First-principles data

Crystal & Symmetry & Case & Functional & Remark & Calculated band gap [eV] & experiment \\
\hline
SnZrNb$_{2}$S$_{8}$ & P3m1 & +1.6% (0001) biaxial strain & DFT-LDA & - & 0.00 & - \\
CuSiN2 & Pna21, No. 33 & P = 2.5 GPa & GGA-PBE & - & 0.00 & - \\
KBiHf$_{2}$O$_{6}$ & Amm2 & - & PW91 & - & 3.61 & - \\
Sn2SSe & - & sheet & HSE06@PBE & - & 1.29 & - \\
cubic perovskite SrTiO$_{3}$ & - & starting from the Pm-3m structure & GGA-PBEsol & - & 1.81 & band gap = 3.25 eV (perovskite, ellipsometry) \\
InAl$_{5}$As$_{6}$ & P3m1 & - & r²SCAN & - & 1.48 & - \\
Ca$_{6}$AgIn & P$\bar{6}$m2 & - & PBE+U & - & 0.00 & - \\
smithsonite (ZnCO3) & R-3c & - & GGA-PBE & - & 3.60 & - \\
SnTe & - & sheet & HSE06@PBE & doubtful: the k-points may have missed a band edge, or a crossing of bands & 0.91 & - \\
CaMnBi2 & P4/nmm & - & r²SCAN & not the ground state & 0.00 & band gap = 0 eV (a metal, no gap) \\
Sn$_{2}$Si$_{3}$Ge$_{5}$ & R3m & -3% [1$\bar{1}$00] uniaxial strain & GGA-PBE & - & 0.00 & - \\
PtPd$_{2}$NiSi$_{4}$ & Pm & -0.8% (001) biaxial strain & GGA-PBE & - & 0.00 & - \\
TaNbN & Cm & +1.6% [100] uniaxial strain & LAK & - & 0.00 & - \\
3R-MoS$_{2}$ & R3m & at a pressure of 0.5 GPa & TASK & - & 0.96 & - \\
BaSrF$_{2}$Cl$_{2}$ & Imma & -1% [010] uniaxial strain & HSE06@PBE & - & 7.08 & - \\
CsLuS$_{2}$O$_{8}$ & C2/m & +1.5% (100) biaxial strain & HSE & - & 7.21 & - \\
Cs$_{3}$Tl$_{2}$Cl$_{5}$ & P4/mmm & - & r2SCAN+D4 & - & 4.06 & - \\
Fe$_{4}$CoPt$_{3}$ & I4/mmm & - & r²SCAN & - & 0.00 & - \\
TaNbCo$_{6}$ & P4/mmm & - & r²SCAN & - & 0.00 & - \\
goethite (HFeO2) & Pnma & - & PBE0 & - & 4.18 & - \\
AlInAu2Sb4 & P222 & on the lattice of AlInGa2Sb4 & GGA-PBEsol & - & 0.00 & - \\
YNdO3 & P3m1 & on the lattice of LaNdO3 & GGA-PBE & - & 0.71 & - \\
ScInN$_{2}$ & P3m1 & +0.75% (0001) biaxial strain & B3LYP & - & 2.93 & - \\
CsMgF$_{3}$ & Pm$\bar{3}$m & +1.6% (001) biaxial strain & GGA-PBE & - & 6.91 & - \\